First-principles data

Q: What does r2SCAN+U give for WO3 (tungsten oxide) (P213, #198)?
A: The shear modulus G is 30 GPa and the elastic modulus is 82 GPa.

Q: What does a hydrogen-like model (on r2SCAN's band mass) give for a H interstitial defect in Li2HgGeO4 (Pmn21, #31) (remark: a hydrogen-like estimate)?
A: The interstitial H donor level below the CBM (DD-RSH-CAM) is 0.05 eV and the deepest defect level from the nearest band edge (DD-RSH-CAM) is 0.05 eV.

Q: What does DFT-r2SCAN give for the (11-1) surface of Pd3Bi4 (C2/m)?
A: The vacuum work function is 4.21 eV.

Task: estimate the BEEF-vdW result for L12 ScGa3.
Answer: cell volume per atom 17.7 Å³/atom
In experiments on ScGa3 (Pm-3m), the volume is 17.17 Å³/atom (diffraction).

Task: estimate the DFT-HSE06 result for SiN (Pnnm, #58).
Answer: calculated direct band gap 3.33 eV

Q: What does r2SCAN+rVV10 give for Be3ZnPo4 (P3m1, #156)?
A: The calculated direct band gap is 1.36 eV.

Q: What does DFT-r2SCAN give for Y2RhCuAs2 (yttrium rhodium copper arsenide) (Pmmn, #59)?
A: The cell volume per atom is 19.3 Å³/atom.

Task: estimate the r2SCAN+D4 result for Ta5SeS2 (P4mm, #99).
Answer: cell volume per atom 18.1 Å³/atom

Q: What does DFT-HSE06 give for Ti3O3N2 (C2/m)?
A: The total magnetic moment per atom is 0.00 μB per atom.

Task: estimate the DFT-HSE06 result for SrPd(SO3)2 (P-1).
Answer: calculated VBM–CBM gap 3.62 eV

Task: estimate the r2SCAN+rVV10 result for a (100) slab of AlAsO4 (I41md, #109).
Answer: surface energy per unit area 1.30 J/m²

Task: estimate the DFT-HSE06 result for SnGe7 (P-43m).
Answer: total magnetic moment per atom 0.00 μB per atom

Task: estimate the DFT-r2SCAN result for CuZn2GaTe4 (copper zinc gallium telluride) (P2221, #17).
Answer: shear modulus G 27 GPa and elastic modulus 68 GPa

Task: estimate the an optimally tuned hybrid (PBE-based, with a spin-orbit correction) result for wolframite-type InVO4.
Answer: calculated smallest vertical gap minus fundamental gap at the optimally tuned hybrid level 0.00 eV

Q: What does DFT-HSE06 give for Au3Ta7O19 (gold tantalum oxide) (P63/m, #176)?
A: The calculated VBM–CBM gap is 2.16 eV.

Task: estimate the DFT-r2SCAN result for a (20-1) slab of Zr5Ge2 (zirconium germanide) (C2/c, #15).
Answer: surface energy per unit area 1.70 J/m²